Simulation summary

| formula | space group | system | observed | theory | remark | result |
|---|---|---|---|---|---|---|
| KCuH$_{2}$O$_{2}$ | Amm2, #38 | - | - | DFT-PBE | - | energy of formation -0.7 eV per atom |
| TiCu | C2/m | - | - | DFT-r2SCAN | - | density of states within about 0.2 eV of the Fermi level 0.974 states/eV per atom; spin polarisation near the Fermi level -2.39 %; largest spin moment on one atom 0.639 μB |
| ScTaMn4 | P-6m2 | +2.4% biaxial strain in the (0001) plane, other dimensions held | - | DFT-PBEsol | - | mean distance to the nearest neighbour 2.526 Å; shortest distance from Sc to its first shell of neighbours 2.818 Å; longest distance from Sc to its first shell of neighbours 2.988 Å |
| Mo$_{2}$S$_{3}$Se | P3m1, #156 | +2.4% [1$\bar{1}$00] uniaxial strain | - | GFN1-xTB (tight binding) | doubtful: it relaxed to a cell whose proportions differ from the given one's by over 8% | mean electron mass 0.81 electron masses |
| forsterite (Mg$_{2}$SiO$_{4}$) | - | -0.75% [100] uniaxial strain | Mg2SiO4 (Pnma): a = 10.203, b = 5.982, c = 4.752 Å (295 K, diffraction, on the paper's own axes); unstrained Mg2SiO4 (olivine, Pnma): density 3.224 g/cm³ (single crystal, 298 K, bulk density of crystal) | DFT-r2SCAN | - | lattice constant a 10.09 Å; lattice constant b 5.973 Å; lattice constant c 4.753 Å; density 3.263 g/cm³; mean distance to the nearest neighbour 1.753 Å; shortest distance from Mg to its first shell of neighbours 2.031 Å |
| FeB-type YNi | - | under 10 GPa pressure | - | DFT-PBEsol | - | longest distance from Y to its first shell of neighbours 2.779 Å; change in volume -9.555 % |
| Sn2Ge3Si3 | Pm | -2.4% biaxial strain in the (001) plane | - | GFN1-xTB (tight binding) | doubtful: this method may have relaxed the cell to another structure than the given one | volume 24 Å³ per atom |
| t-HfO$_{2}$ | - | (001) biaxial strain, ε = +1.5% | unstrained HfO2 (P21/c): highest zone-centre phonon 773 cm⁻¹ (Raman scattering) | DFT-PBEsol | without LO-TO splitting | top optical phonon 655 cm⁻¹ |
| cubic BaF$_{2}$ | Fm$\bar{3}$m, #225 | - | static permittivity 7.01 (fluorite, 80 K) | DFT-PBE | - | static permittivity 8 |
| VNbO$_{4}$ | Cmmm, #65 | [010] axis strained by +3%, remaining dimensions unchanged | - | DFT-PBE | - | density of states within about 0.2 eV of the Fermi level 0.534 states/eV per atom; spin polarisation near the Fermi level 84.24 %; largest spin moment on one atom 1.640 μB; energy relative to the unstrained cell 9.726 meV/atom; uniaxial stress, positive in tension 9.219 GPa |
| Sc3In2N5 | C2/m | - | - | DFT (LDA) | - | mean electron mass 0.50 electron masses |
| Pb$_{2}$HfTiO$_{6}$ | P4mm, #99 | - | - | DFT-HSE06 | - | calculated smallest direct gap 4.042 eV |
| Ga5P4As | R3m | - | - | PET-OMAD-S (machine-learned potential) | - | lowest optical phonon at the zone centre (negative if imaginary) 48.41 cm⁻¹ |
| In2GeGa2Te5 | R3m | - | - | PET-OMat-S (machine-learned potential) | without LO-TO splitting | top optical phonon 145 cm⁻¹ |
| WPtSe$_{4}$ | P$\bar{3}$m1, #164 | - | - | DFT (LDA) | doubtful: it includes the strain energy of another functional's geometry | energy of formation -0.2 eV per atom |
| SnSi$_{2}$O$_{6}$ | C2, #5 | - | - | rev-vdW-DF2 | - | calculated smallest direct gap 3.434 eV |
| BaSrO$_{2}$ | R$\bar{3}$m, #166 | (0001) biaxial strain, ε = -1.5% | - | WC | - | volume 18 Å³ per atom |
| HfSnSe$_{4}$ | P4/mmm, #123 | under 1 GPa pressure | - | DFT-PBE | - | volume 25 Å³ per atom |
| MoGeSi | Cmcm, #63 | - | - | DFT-PBE | - | lattice constant a 4.640 Å; lattice constant b 8.074 Å; lattice constant c 4.635 Å; density 7.524 g/cm³; mean distance to the nearest neighbour 2.643 Å; shortest distance from Mo to its first shell of neighbours 2.650 Å |
| RuO$_{4}$ | C2/c, #15 | under 6 GPa pressure | - | HSE06@PBE | - | calculated band gap 3.3 eV |
| PbCd$_{3}$S$_{4}$ | R3m, #160 | - | - | DFT-PBEsol | - | hole mass (harmonic mean over directions) 0.901 m_e |
| L11 CoPt | R-3m | - | CoPt (P4/mmm): density 15.7 g/cm³ (permanent-magnet alloy, 76.7 wt% Pt) | DFT-PBEsol | - | density 16.18 g/cm³; mean distance to the nearest neighbour 2.620 Å; lattice constant a 2.664 Å; lattice constant c 12.73 Å; mean distance from the Co site to its 12 nearest neighbours 2.642 Å |
| Cs$_{2}$PbSnI$_{6}$ | Pmc2$_{1}$, #26 | - | - | DFT (LDA) | - | lattice constant a 4.654 Å; lattice constant b 17.23 Å; lattice constant c 10.16 Å; density 5.513 g/cm³; mean distance to the nearest neighbour 3.229 Å; shortest distance from Pb to its first shell of neighbours 3.051 Å |
| ζ-Mn$_{2}$N | - | +1.2% [001] uniaxial strain | - | PW91 | - | net moment 1.3 μB per atom |